Calculated properties

A neutral N vacancy in NaYZr2N4 (R-3m) was studied in DFT (PBEsol), where its change of the net moment by a vacancy equals 0.00 μB.
Na$_{2}$Cu(SO$_{4}$)$_{2}$ (C2/m) was studied in r2SCAN+U+rVV10, where its volume equals 12.6 Å³/atom.
Mg$_{2}$Pt$_{2}$SbTe (P$\bar{4}$m2) was studied in DFT (r2SCAN), where its formation energy equals -0.78 eV/atom.
Within hybrid DFT (HSE06), Ca$_{3}$Sc$_{2}$Si$_{3}$O$_{12}$ garnet is found to have a volume of 11.5 Å³/atom. In experiments on it, the volume is 11.49 Å³/atom (diffraction).
The (110) face of K$_{2}$Cd$_{3}$Te$_{4}$ (C2/c) was studied in r2SCAN+rVV10, where its surface energy equals 0.32 J/m2.
EuZnIn$_{12}$Se$_{7}$S$_{7}$ (R3) was studied in r2SCAN+rVV10, where its bulk modulus equals 25 GPa.
Mg$_{2}$SeS (P6$_{3}$/mmc) was studied in evGW0 from r2SCAN, where its least direct gap by evGW0 equals 4.64 eV.
LaP$_{3}$O$_{9}$ (C222$_{1}$) was studied in DD-r2SCANH with spin-orbit coupling, where its excess of the least direct gap over the band gap by DD-r2SCANH equals 0.00 eV.
Within HSEsol, Ba8AgBi8Cl39 (P2) is found to have a volume of 32.5 Å³/atom.
Ce$_{2}$Ta$_{2}$C$_{3}$ (R$\bar{3}$m) was studied in DFT (r2SCAN), where its density equals 10.44 g/cm³, its energy above competing phases equals 64 meV/atom, its cohesive energy equals 7.18 eV/atom and its states at Fermi level equals 0.57 per eV per atom.
Mn$_{2}$AlSi (I4/mmm) was studied in DFT (r2SCAN), where its elongation of the equilibrium shape equals 1.13, its flatness of the equilibrium shape equals 1, its mean surface energy of the equilibrium shape equals 1.42 J/m², its formation energy of a 5 nm particle equals -0.155 eV per atom and its sphericity of the equilibrium shape equals 0.90.
WMoO$_{6}$ (Pmn2$_{1}$) was studied in BEEF-vdW, where its volume equals 14.3 Å³/atom.
Within r2SCAN+rVV10, CsSc16Hf6Te36 (R3) is found to have a magnetic moment of 0.00 μB/atom.
CaGaAlSiN4 (P31) was studied in DFT (r2SCAN), where its density equals 4.03 g/cm³, its energy above competing phases equals 70 meV/atom and its cohesive energy equals 5.28 eV/atom.
Within DFT (r2SCAN), Ca$_{13}$Pb$_{2}$Ti$_{15}$Tc$_{2}$O$_{48}$ (P1) is found to have a formation energy of -3.17 eV/atom.
V$_{4}$Pd$_{2}$C$_{3}$ (C2/m) was studied in DFT (LDA), where its formation energy equals -0.52 eV/atom.
Within HSE06, as a correction to r2SCAN+rVV10, the (0001) face of AgNb$_{3}$F$_{18}$ (R$\bar{3}$) is found to have an ionisation energy by HSE06 of 11.39 eV and an electron affinity by HSE06 at the most stable face of 8.46 eV.
Zn$_{2}$Al (P$\bar{3}$m1) (face: (0 0 1)) was studied in r2SCAN+rVV10, where its mean surface energy of the equilibrium shape equals 0.92 J/m², its flatness of the equilibrium shape equals 1, its elongation of the equilibrium shape equals 1.05, its sphericity of the equilibrium shape equals 0.90, its formation energy of a 5 nm particle equals 0.138 eV per atom and its share of the equilibrium shape on {0001} equals 20 %.
GaAl$_{2}$Sb$_{3}$ (Imm2) was studied in r2SCAN+rVV10, where its bulk modulus equals 57 GPa.
Within r2SCAN+rVV10, K3SbO (Cm) is found to have a computed band gap of 1.33 eV.
1T-ZrS$_{2}$ was studied in r2SCAN+rVV10, where its formation energy equals -1.80 eV/atom. In the lab, ZrS2 (P-3m1) shows a formation enthalpy of -569 kJ/mol (trigonal).
Within optB86b-vdW, DyLuCu$_{2}$O$_{4}$ (R$\bar{3}$m) (remark: 4f moments left out) is found to have a magnetic moment of 0.00 μB/atom.
Na$_{2}$Ag$_{5}$CuO$_{8}$ (P$\bar{4}$m2) was studied in DFT (r2SCAN) (remark: the crystal is unstable), where its energy to give off O2 equals 0.27 eV per molecule.
Within the study of a defect (r2SCAN, against HSE06's band edges), Ge$_{\mathrm{As}}$ in ZrAs$_{2}$O$_{5}$ (C2/c) is found to have a defect's formation energy in mid-gap, under the growth that favours it of 1.30 eV.
Within DFT (r2SCAN), Zr15WO9N16 (R3) is found to have a volume of 12.7 Å³/atom.
The (10$\bar{1}$1) face of YZn$_{2}$ (P6/mmm) was studied in DFT (r2SCAN), where its work function equals 3.39 eV.
Al4SbSiTe3 (C2/m, monoclinic) was studied in DD-RSH-CAM with spin-orbit coupling, where its computed excess of the least direct gap over the band gap by DD-RSH-CAM equals 0.42 eV.
CsLi$_{2}$Bi (R$\bar{3}$m) was studied in r2SCAN+rVV10, where its bulk modulus equals 9 GPa.
Within DFT (r2SCAN), PbMg$_{39}$O$_{40}$ (C2/m) is found to have a formation energy of -2.91 eV/atom.
CaZrS$_{3}$ (R$\bar{3}$) was studied in r2SCAN+rVV10, where its formation energy equals -2.04 eV/atom.
Within r2SCAN+rVV10, V$_{2}$SiS$_{4}$ (Pnma) is found to have a largest atomic moment of 2.35 μB, a magnetisation of 0.00 T and a lead of parallel spins over the best other order of -40 meV per magnetic atom.
Within r2SCAN+rVV10, against HSE06's band edges, B$_{\mathrm{C}}$ in C$_{4}$S$_{6}$ (P2$_{1}$/c) is found to have a defect's deepest level, from the nearer band edge of 0.84 eV and a dopant acceptor level above the valence-band top of 0.84 eV.